At the Boltzmann equation in the hybrid HSE06 level, Bi2Al4O9 (Pbam) (temperature: 300) shows a HSE06-BTE ⟨κl⟩ at 300 K of 8.83 W m-1 K-1, a lattice thermal conductivity along the least conductive direction at 300 K (BTE, HSE06) of 7.92 W m-1 K-1, a κL anisotropy (max/min) at 300 K from the HSE06 phonon BTE of 1.20, a mean relative phonon linewidth at 300 K (BTE, HSE06) of 1.22 % and a relative coherence contribution to the lattice thermal conductivity at 300 K (BTE, HSE06) of 5.57 %.
At the Boltzmann equation in the hybrid HSE06+D3 level, GeCl (R-3m, rhombohedral) (temperature: 300) shows a HSE06-BTE ⟨κl⟩ at 300 K of 1.75 W m-1 K-1, a mean relative phonon linewidth at 300 K (BTE, HSE06) of 7.10 % and a relative coherence contribution to the lattice thermal conductivity at 300 K (BTE, HSE06) of 6.00 %.
At the Boltzmann equation in the hybrid HSE06 level, Na2Se2O7 (P-1, triclinic) (temperature: 300) shows a HSE06-BTE ⟨κl⟩ at 300 K of 0.851 W m-1 K-1, a lattice thermal conductivity along the least conductive direction at 300 K (BTE, HSE06) of 0.62 W m-1 K-1, a κL anisotropy (max/min) at 300 K from the HSE06 phonon BTE of 1.68, a mean relative phonon linewidth at 300 K (BTE, HSE06) of 7.57 % and a relative coherence contribution to the lattice thermal conductivity at 300 K (BTE, HSE06) of 38.14 %.
At the Boltzmann equation in the hybrid HSE06 level, crednerite (CuMnO2) (temperature: 300) (remark: without scattering by spins) shows a HSE06-BTE ⟨κl⟩ at 300 K of 24.74 W m-1 K-1, a lattice thermal conductivity along the least conductive direction at 300 K (BTE, HSE06) of 9.65 W m-1 K-1 and a κL anisotropy (max/min) at 300 K from the HSE06 phonon BTE of 3.43.
At the Boltzmann equation in the hybrid HSE06 level, ordered Hg0.2Cd0.8Te (R3m, rhombohedral) (temperature: 300) shows a HSE06-BTE ⟨κl⟩ at 300 K of 2.41 W m-1 K-1, a lattice thermal conductivity along the least conductive direction at 300 K (BTE, HSE06) of 1.98 W m-1 K-1, a κL anisotropy (max/min) at 300 K from the HSE06 phonon BTE of 1.33, a mean relative phonon linewidth at 300 K (BTE, HSE06) of 3.37 % and a relative coherence contribution to the lattice thermal conductivity at 300 K (BTE, HSE06) of 3.89 %.
At the Boltzmann equation in the hybrid HSE06 level, BaGa2O4 (P21/m, monoclinic) (temperature: 300) shows a HSE06-BTE ⟨κl⟩ at 300 K of 5.45 W m-1 K-1, a lattice thermal conductivity along the least conductive direction at 300 K (BTE, HSE06) of 3.37 W m-1 K-1, a κL anisotropy (max/min) at 300 K from the HSE06 phonon BTE of 2.19, a mean relative phonon linewidth at 300 K (BTE, HSE06) of 3.33 % and a relative coherence contribution to the lattice thermal conductivity at 300 K (BTE, HSE06) of 8.79 %.
According to Boltzmann equation in the hybrid HSE06, MgZnSeS (P3m1) (temperature: 300) has a HSE06-BTE ⟨κl⟩ at 300 K of 12.41 W m-1 K-1, a lowest principal lattice thermal conductivity κ_lat at T = 300 K with the HSE06 hybrid functional of 12.2 W m-1 K-1, a κL anisotropy (max/min) at 300 K from the HSE06 phonon BTE of 1.06, a mean relative phonon linewidth at 300 K (BTE, HSE06) of 1.60 % and a relative coherence contribution to the lattice thermal conductivity at 300 K (BTE, HSE06) of 1.00 %.
At the Boltzmann equation in the hybrid HSE06 level, alpha-quartz-type BeF2 (temperature: 300) shows a HSE06-BTE ⟨κl⟩ at 300 K of 1.99 W m-1 K-1, a lattice thermal conductivity along the least conductive direction at 300 K (BTE, HSE06) of 1.75 W m-1 K-1, a κL anisotropy (max/min) at 300 K from the HSE06 phonon BTE of 1.40, a mean relative phonon linewidth at 300 K (BTE, HSE06) of 6.50 % and a relative coherence contribution to the lattice thermal conductivity at 300 K (BTE, HSE06) of 28.00 %.
According to Boltzmann equation in the hybrid HSE06, Sr2SF2 (P-3m1, trigonal) (temperature: 300) has a HSE06-BTE ⟨κl⟩ at 300 K of 4.45 W m-1 K-1, a lattice thermal conductivity along the least conductive direction at 300 K (BTE, HSE06) of 4.21 W m-1 K-1, a κL anisotropy (max/min) at 300 K from the HSE06 phonon BTE of 1.17, a mean relative phonon linewidth at 300 K (BTE, HSE06) of 2.89 % and a relative coherence contribution to the lattice thermal conductivity at 300 K (BTE, HSE06) of 4.09 %.
At the Boltzmann equation in the hybrid HSE06 level, Au2GeO3 (Cmc21, orthorhombic) (temperature: 300) shows a HSE06-BTE ⟨κl⟩ at 300 K of 4.83 W m-1 K-1, a lattice thermal conductivity along the least conductive direction at 300 K (BTE, HSE06) of 4.52 W m-1 K-1, a κL anisotropy (max/min) at 300 K from the HSE06 phonon BTE of 1.19, a mean relative phonon linewidth at 300 K (BTE, HSE06) of 2.32 % and a relative coherence contribution to the lattice thermal conductivity at 300 K (BTE, HSE06) of 2.90 %.
At the Boltzmann equation in the hybrid HSE06 level, α-ZnP2O6 (C2/c) (temperature: 300) shows a HSE06-BTE ⟨κl⟩ at 300 K of 3.42 W m-1 K-1, a lattice thermal conductivity along the least conductive direction at 300 K (BTE, HSE06) of 1.79 W m-1 K-1, a κL anisotropy (max/min) at 300 K from the HSE06 phonon BTE of 3.71, a mean relative phonon linewidth at 300 K (BTE, HSE06) of 2.69 % and a relative coherence contribution to the lattice thermal conductivity at 300 K (BTE, HSE06) of 11.77 %.
According to Boltzmann equation in the hybrid HSE06, GeSi2O6 (C2, monoclinic) (temperature: 300) has a HSE06-BTE ⟨κl⟩ at 300 K of 4.98 W m-1 K-1, a lattice thermal conductivity along the least conductive direction at 300 K (BTE, HSE06) of 3.66 W m-1 K-1, a κL anisotropy (max/min) at 300 K from the HSE06 phonon BTE of 1.86, a mean relative phonon linewidth at 300 K (BTE, HSE06) of 2.14 % and a relative coherence contribution to the lattice thermal conductivity at 300 K (BTE, HSE06) of 5.83 %.
According to Boltzmann equation in the hybrid HSE06, MgZrO3 (R-3, rhombohedral) (temperature: 300) has a HSE06-BTE ⟨κl⟩ at 300 K of 8.46 W m-1 K-1, a lattice thermal conductivity along the least conductive direction at 300 K (BTE, HSE06) of 8.45 W m-1 K-1, a κL anisotropy (max/min) at 300 K from the HSE06 phonon BTE of 1.00, a mean relative phonon linewidth at 300 K (HSE06) of 2.0 % and a proportion of κ_lat carried by interband phonon tunnelling at 300 K in HSE06 of 4.98 %.
According to Boltzmann equation in the hybrid HSE06, BaSb2O6 (P-31m, trigonal) (temperature: 300) has a HSE06-BTE ⟨κl⟩ at 300 K of 8.53 W m-1 K-1, a lattice thermal conductivity along the least conductive direction at 300 K (BTE, HSE06) of 3.85 W m-1 K-1, a κL anisotropy (max/min) at 300 K from the HSE06 phonon BTE of 2.82, a mean relative phonon linewidth at 300 K (BTE, HSE06) of 0.90 % and a relative coherence contribution to the lattice thermal conductivity at 300 K (BTE, HSE06) of 2.28 %.
According to Boltzmann equation in the hybrid HSE06, ordered Mg0.8Zn0.2Se (P21, monoclinic) (temperature: 300, grain: 20) has a HSE06-BTE ⟨κl⟩ at 300 K of 11.82 W m-1 K-1, a lattice thermal conductivity along the least conductive direction at 300 K (BTE, HSE06) of 10.91 W m-1 K-1, a κL anisotropy (max/min) at 300 K from the HSE06 phonon BTE of 1.17, a mean relative phonon linewidth at 300 K (BTE, HSE06) of 0.88 %, a relative coherence contribution to the lattice thermal conductivity at 300 K (BTE, HSE06) of 1.70 % and an average lattice thermal conductivity at 300 K for a grain size of 20 nm (HSE06) of 2.9 W m-1 K-1.
According to Boltzmann equation in the hybrid HSE06, SrAl4O7 (C2/c, monoclinic) (temperature: 300) has a HSE06-BTE ⟨κl⟩ at 300 K of 8.17 W m-1 K-1, a lattice thermal conductivity along the least conductive direction at 300 K (BTE, HSE06) of 6.87 W m-1 K-1, a κL anisotropy (max/min) at 300 K from the HSE06 phonon BTE of 1.54 and a mean relative phonon linewidth at 300 K (BTE, HSE06) of 1.15 %.
At the Boltzmann equation in the hybrid HSE06 level, CsMgVF6 (Imma) (temperature: 300) (remark: without scattering by spins) shows a HSE06-BTE ⟨κl⟩ at 300 K of 1.61 W m-1 K-1, a lattice thermal conductivity along the least conductive direction at 300 K (BTE, HSE06) of 1.47 W m-1 K-1 and a κL anisotropy (max/min) at 300 K from the HSE06 phonon BTE of 1.21.
According to Boltzmann equation in the hybrid HSE06, Y3AlO6 (Cmc21, orthorhombic) (temperature: 300) has a HSE06-BTE ⟨κl⟩ at 300 K of 4.56 W m-1 K-1, a lattice thermal conductivity along the least conductive direction at 300 K (BTE, HSE06) of 3.22 W m-1 K-1, a κL anisotropy (max/min) at 300 K from the HSE06 phonon BTE of 1.83, a mean relative phonon linewidth at 300 K (BTE, HSE06) of 1.99 % and a relative coherence contribution to the lattice thermal conductivity at 300 K (BTE, HSE06) of 10.28 %.
At the Boltzmann equation in the hybrid HSE06 level, ScIn(BO3)2 (R-3, rhombohedral) (temperature: 300) shows a HSE06-BTE ⟨κl⟩ at 300 K of 13.35 W m-1 K-1, a lattice thermal conductivity along the least conductive direction at 300 K (BTE, HSE06) of 12.00 W m-1 K-1, a κL anisotropy (max/min) at 300 K from the HSE06 phonon BTE of 1.17, a mean relative phonon linewidth at 300 K (BTE, HSE06) of 1.16 % and a relative coherence contribution to the lattice thermal conductivity at 300 K (BTE, HSE06) of 2.25 %.
At the Boltzmann equation in the hybrid HSE06 level, TiSn2O4 (P42/mbc, tetragonal) (temperature: 300) shows a HSE06-BTE ⟨κl⟩ at 300 K of 2.46 W m-1 K-1, a lattice thermal conductivity along the least conductive direction at 300 K (BTE, HSE06) of 1.42 W m-1 K-1, a κL anisotropy (max/min) at 300 K from the HSE06 phonon BTE of 3.20, a mean relative phonon linewidth at 300 K (BTE, HSE06) of 7.94 % and a relative coherence contribution to the lattice thermal conductivity at 300 K (BTE, HSE06) of 24.02 %.
At the Boltzmann equation in the hybrid HSE06 level, Gd3CuO6 (P-1) (temperature: 300, grain: 20) (remark: without scattering by spins) shows a HSE06-BTE ⟨κl⟩ at 300 K of 3.42 W m-1 K-1, a lattice thermal conductivity along the least conductive direction at 300 K (BTE, HSE06) of 2.92 W m-1 K-1, a κL anisotropy (max/min) at 300 K from the HSE06 phonon BTE of 1.33 and an average lattice thermal conductivity at 300 K for a grain size of 20 nm (HSE06) of 1.99 W m-1 K-1.
According to Boltzmann equation in the hybrid HSE06, NiFe2O4 (P4122) (temperature: 300, grain: 20) (remark: without scattering by spins) has a HSE06-BTE ⟨κl⟩ at 300 K of 25.18 W m-1 K-1, a lattice thermal conductivity along the least conductive direction at 300 K (BTE, HSE06) of 24.63 W m-1 K-1, a κL anisotropy (max/min) at 300 K from the HSE06 phonon BTE of 1.07 and an average lattice thermal conductivity at 300 K for a grain size of 20 nm (HSE06) of 4.97 W m-1 K-1. In the lab, NiFe2O4 (Fd-3m) shows a thermal conductivity of 12.3 W/(m K) (polycrystal, 93.3% dense, 300 K, laser flash diffusivity).
According to Boltzmann equation in the hybrid HSE06, Y3GaS6 (Cmc21, orthorhombic) (temperature: 300) has a HSE06-BTE ⟨κl⟩ at 300 K of 3.27 W m-1 K-1, a lattice thermal conductivity along the least conductive direction at 300 K (BTE, HSE06) of 2.50 W m-1 K-1, a κL anisotropy (max/min) at 300 K from the HSE06 phonon BTE of 1.54, a mean relative phonon linewidth at 300 K (BTE, HSE06) of 1.61 % and a relative coherence contribution to the lattice thermal conductivity at 300 K (BTE, HSE06) of 7.86 %.
According to Boltzmann equation in the hybrid HSE06, chalcopyrite AgAlSe2 (I-42d) (temperature: 300) has a HSE06-BTE ⟨κl⟩ at 300 K of 1.16 W m-1 K-1, a lattice thermal conductivity along the least conductive direction at 300 K (BTE, HSE06) of 1.04 W m-1 K-1, a κL anisotropy (max/min) at 300 K from the HSE06 phonon BTE of 1.18, a mean relative phonon linewidth at 300 K (BTE, HSE06) of 3.89 % and a relative coherence contribution to the lattice thermal conductivity at 300 K (BTE, HSE06) of 10.04 %.
According to Boltzmann equation in the hybrid HSE06, Y3BiS6 (P21/m, monoclinic) (temperature: 300) has a HSE06-BTE ⟨κl⟩ at 300 K of 1.81 W m-1 K-1, a lowest principal lattice thermal conductivity κ_lat at T = 300 K with the HSE06 hybrid functional of 1.28 W m-1 K-1, a κL anisotropy (max/min) at 300 K from the HSE06 phonon BTE of 2.17, a mean relative phonon linewidth at 300 K (BTE, HSE06) of 2.39 % and a relative coherence contribution to the lattice thermal conductivity at 300 K (BTE, HSE06) of 15.77 %.
According to Boltzmann equation in the hybrid HSE06, Sr2FeUO6 (P21/c) (temperature: 300) (remark: without scattering by spins, k-mesh untested) has a HSE06-BTE ⟨κl⟩ at 300 K of 3.15 W m-1 K-1, a lattice thermal conductivity along the least conductive direction at 300 K (BTE, HSE06) of 3.00 W m-1 K-1 and a κL anisotropy (max/min) at 300 K from the HSE06 phonon BTE of 1.11.
According to Boltzmann equation in the hybrid HSE06, LuBiS3 (R3c, rhombohedral) (temperature: 300) has a HSE06-BTE ⟨κl⟩ at 300 K of 1.95 W m-1 K-1, a lattice thermal conductivity along the least conductive direction at 300 K (BTE, HSE06) of 1.84 W m-1 K-1, a κL anisotropy (max/min) at 300 K from the HSE06 phonon BTE of 1.18, a mean relative phonon linewidth at 300 K (BTE, HSE06) of 4.49 % and a relative coherence contribution to the lattice thermal conductivity at 300 K (BTE, HSE06) of 12.52 %.
At the Boltzmann equation in the hybrid HSE06 level, Mg2Si (Fm-3m, cubic) (temperature: 300) shows a HSE06-BTE ⟨κl⟩ at 300 K of 11.63 W m-1 K-1, a lattice thermal conductivity along the least conductive direction at 300 K (BTE, HSE06) of 11.63 W m-1 K-1, a κL anisotropy (max/min) at 300 K from the HSE06 phonon BTE of 1.00, a mean relative phonon linewidth at 300 K (BTE, HSE06) of 1.54 % and a relative coherence contribution to the lattice thermal conductivity at 300 K (BTE, HSE06) of 1.22 %. As measured, Mg2Si (Fm-3m) has a thermal conductivity of 7.9 W/(m K) (antifluorite, lattice part).
According to Boltzmann equation in the hybrid HSE06, CaBe2Te3 (Cc, monoclinic) (temperature: 300) has a HSE06-BTE ⟨κl⟩ at 300 K of 2.56 W m-1 K-1, a lattice thermal conductivity along the least conductive direction at 300 K (BTE, HSE06) of 2.28 W m-1 K-1, a κL anisotropy (max/min) at 300 K from the HSE06 phonon BTE of 1.31, a mean relative phonon linewidth at 300 K (BTE, HSE06) of 1.67 % and a relative coherence contribution to the lattice thermal conductivity at 300 K (BTE, HSE06) of 3.49 %.
At the Boltzmann equation in the hybrid HSE06 level, Zn4Ta2O9 (P-3c1, trigonal) (temperature: 300) shows a HSE06-BTE ⟨κl⟩ at 300 K of 2.77 W m-1 K-1, a lattice thermal conductivity along the least conductive direction at 300 K (BTE, HSE06) of 2.68 W m-1 K-1, a κL anisotropy (max/min) at 300 K from the HSE06 phonon BTE of 1.10, a mean relative phonon linewidth at 300 K (BTE, HSE06) of 4.75 % and a relative coherence contribution to the lattice thermal conductivity at 300 K (BTE, HSE06) of 24.51 %.
According to Boltzmann equation in the hybrid HSE06, PbNiF6 (R-3, rhombohedral) (temperature: 300) (remark: without scattering by spins) has a HSE06-BTE ⟨κl⟩ at 300 K of 4.23 W m-1 K-1, a lattice thermal conductivity along the least conductive direction at 300 K (BTE, HSE06) of 3.69 W m-1 K-1 and a κL anisotropy (max/min) at 300 K from the HSE06 phonon BTE of 1.44.
At the Boltzmann equation in the hybrid HSE06 level, Ca2HfO4 (Pbam, orthorhombic) (temperature: 300) shows a HSE06-BTE ⟨κl⟩ at 300 K of 8.67 W m-1 K-1, a lattice thermal conductivity along the least conductive direction at 300 K (BTE, HSE06) of 5.82 W m-1 K-1, a κL anisotropy (max/min) at 300 K from the HSE06 phonon BTE of 2.40, a mean relative phonon linewidth at 300 K (BTE, HSE06) of 2.01 % and a relative coherence contribution to the lattice thermal conductivity at 300 K (BTE, HSE06) of 4.60 %.